First-principles data

Ge₂S₃Se in Pm, -1% biaxial strain in the (100) plane
functional: B1WC
calculated energy gap: 0.92 eV

NaCu4P3 in R-3m
functional: HSE
calculated energy gap: 0.00 eV

CaSr₃S₄ in P4/mmm, +3% biaxial strain in the (100) plane
functional: GGA-PBEsol
calculated energy gap: 2.22 eV

Cu2InGaSe2Te2 in C2
functional: HSE
calculated energy gap: 1.01 eV

NiSnO3 in R3c
functional: r2SCAN50
remark: not the ground state
calculated energy gap: 7.02 eV

Nb2NiSi2 in P4/mbm
functional: r²SCAN
calculated energy gap: 0.00 eV

Ba₂MgF₆ in P-3m1
functional: DD-RSH-CAM
calculated energy gap: 13.17 eV

Pb₄SeTe₃ in P4/mmm
functional: HISS
calculated energy gap: 0.82 eV

Zn₂Y₂Cu₂As₃P in Cm, -2% biaxial strain in the (001) plane
functional: HSE
calculated energy gap: 0.23 eV

In₃NPAs in P3m1, at 2 GPa
functional: HSEsol
calculated energy gap: 0.00 eV

ZrTiMo in I4mm
functional: r2SCAN+rVV10
calculated energy gap: 0.00 eV

Sr₂Ni₃P₄ in P-4m2
functional: HSE
calculated energy gap: 0.00 eV

Pb₄Ge₃Sn in Cm
functional: HSE
calculated energy gap: 0.00 eV

AlIn₃N₂PAs in P1, -3% uniaxial strain along [001]
functional: HSE
calculated energy gap: 0.97 eV

Rb₂K₂SeS in Pmn2₁, -1% biaxial strain in the (010) plane
functional: CAM-B3LYP
calculated energy gap: 5.72 eV

dinickel germanide in P-62m
functional: HSE
calculated energy gap: 0.00 eV

In₂GaAlSbAs₂P in Cm
functional: B3PW91
calculated energy gap: 0.94 eV

Sc₆Bi₂PS₃ in C2/m
functional: MGGAC
calculated energy gap: 0.00 eV

LaLuCu2O2Te2 in P4mm
functional: HSE
calculated energy gap: 1.94 eV

In₂Al₃Sb₅ in R3m
functional: GGA-PBEsol
calculated energy gap: 0.55 eV

lead metastannate in R-3c
functional: mTASK
calculated energy gap: 2.94 eV
measured: PbSnO3 (Fd-3m): band gap 2.8 eV (powder, UV-vis diffuse reflectance)

InCrO2 in R-3m, +0.5% biaxial strain in the (11-20) plane
functional: GGA-PBEsol
calculated energy gap: 0.00 eV

Cd2Zn3S3Se2 in R3m
functional: r2SCAN+rVV10+SOC
calculated energy gap: 1.04 eV

Hg₃SeTe₂ in P3m1, on the lattice of Cd3SeTe2
functional: OFR2
calculated energy gap: 0.00 eV